Calculated properties

According to HSE, K2TlBi2F10 (P4/m) has a calculated lowest direct bandgap of 3.37 eV and a calculated band gap in the presence of spin-orbit coupling of 3.21 eV. According to r²SCAN, ThC (C2/m, No. 12) has a formation energy from the elements of -0.31 eV per atom. Experimentally, ThC (Fm-3m) has a formation enthalpy of -123.8 kJ/mol (298 K, standard enthalpy of formation).